Formula	Symmetry	Case	experimental value	Functional	Remark	Result
NiFe3O6	P1	-	-	r²SCAN+U	-	theoretical band gap 0.53 eV
WO(CO4)	P4/n	no spin	-	r²SCAN+U+rVV10	-	formation energy -1.69 eV atom⁻¹
Heusler Ni2ZnGe	-	-	-	r²SCAN	-	elastic shear modulus 42.4 GPa; modulus of elasticity 118 GPa
VMoO5	Pnma	-	VMoO5 (P4/n): optical gap = 0.9 eV (direct allowed extrapolation, lower of two edges, photoacoustic spectroscopy)	r²SCANh	-	theoretical band gap 1.61 eV
Na3ScBr6	P21/c	-	-	HSE	-	theoretical minimum direct energy gap 4.61 eV; theoretical band gap including spin-orbit coupling 4.44 eV
NiSnP2S6	R3	-	-	r²SCAN+rVV10	-	energy barrier for interlayer sliding 1.39 meV Å⁻²
Nb3Fe3Al2	R-3m	-	-	r²SCAN	-	maximum local moment m_max 2.42 μ_B; Js 0.00 T; magnitude of the spin polarisation P at the Fermi energy 0.00 %; energetic preference for ferromagnetism over the lowest-lying alternative ordering -32 meV per magnetic atom
NdVO4	P21/c	-	optical gap = 3.26 eV (monazite, 298 K, metastable, recovered after decompression from 12 GPa, optical absorption)	HSE	4f levels left out	theoretical band gap 5.07 eV
Rb5Gd2Sc3O10	Cmcm	-	-	an estimate of Ce³⁺'s light (r²SCAN+U ΔSCF and a learned potential's force constants)	-	estimated Ce³⁺ Stokes shift 0.29 eV; estimated PL linewidth of each Ce(III) doublet component at T = 300 K 237 meV
Cs2Cu3O2Br	P-3m1	(0001) surface, another cut	-	r²SCAN+rVV10	may be polar	surface energy 0.78 J m-2
AuSi7(P2O7)8	P-1	-	-	HSE	-	theoretical band gap 2.26 eV
TmMg2 Laves phase	-	-	-	r²SCAN	-	elastic shear modulus 29 GPa; modulus of elasticity 72 GPa
LaReBeB3	Pbam	(110)-oriented surface	-	r²SCAN	-	vacuum work function 2.80 eV
NiPt2Sb3	P63/mmc	-	-	r²SCAN	-	bulk modulus B0 133 GPa
TaSbO5	P21/c	-	-	HSE	-	theoretical minimum direct energy gap 2.62 eV; theoretical band gap including spin-orbit coupling 2.63 eV
NiB48As8	Cm	H_i	-	r²SCAN, against HSE06's band edges	-	donor ionisation energy (EC − ED) 0.39 eV; defect acceptor level above the valence band edge 1.76 eV; depth of the deepest CTL from the closest band edge 0.39 eV; formation energy of H_i⁺ at the VBM 0.82 eV
Li2MgSiTe3Se	Cm	-	-	r²SCAN+rVV10	-	mean atomic volume 28.0 Å³ per atom
MgAl2O4 spinel	Fd-3m	-	-	GGA-PBEsol	-	theoretical minimum direct energy gap 5.22 eV
KPb14MoS16	I4/mmm	(001)-oriented surface	-	r²SCAN+rVV10	-	surface energy 0.39 J m-2
RbSc21Se30	C2/m	-	-	r²SCAN	-	calculated density 4.17 g/cm3; formation energy with respect to competing phases 25 meV per atom; cohesive energy 5.04 eV atom⁻¹; Fermi-level density of states 0.16 per eV per atom
Pt2BiSb	Pmmn	-	-	r²SCAN+rVV10	-	formation energy -0.35 eV atom⁻¹
HfW2B3	Pnma	(010)-oriented surface	-	r²SCAN	-	surface energy 2.97 J m-2
CsHf3Ru3Ir8Sb2	P4/mmm	-	-	r²SCAN	-	mean atomic volume 18.9 Å³ per atom
AlV(P2O7)2	P21	-	-	PBE0	-	formation energy -2.40 eV atom⁻¹
RbBa3Te3Br	P4/mmm	-	-	r²SCAN+rVV10	-	bulk modulus B0 28 GPa
KZnGaP2	I-4m2	-	-	r²SCAN	-	formation energy -0.48 eV atom⁻¹
Mg4In4SiTe12	P3	-	-	r²SCAN+rVV10	-	calculated density 5.02 g/cm3; formation energy with respect to competing phases 42 meV per atom; cohesive energy 3.09 eV atom⁻¹
ordered Sn0.5Ge0.5O2	Cmmm	-	-	B3LYP	-	theoretical band gap 2.93 eV
Ni2GeSb	P-6m2	-	-	r²SCAN	-	net magnetization 0.00 Bohr magnetons per atom
Sr2La2Mg2TaSbO12	R3	-	-	HSE	-	mean atomic volume 12.6 Å³ per atom
YMnSi	P4/nmm	-	-	SCAN	-	maximum local moment m_max 3.53 μ_B; Js 0.00 T; magnitude of the spin polarisation P at the Fermi energy 0.00 %; energetic preference for ferromagnetism over the lowest-lying alternative ordering -199 meV per magnetic atom
PdPt3Pb4	P-3m1	-	-	r²SCAN	-	elastic shear modulus 32 GPa; modulus of elasticity 87 GPa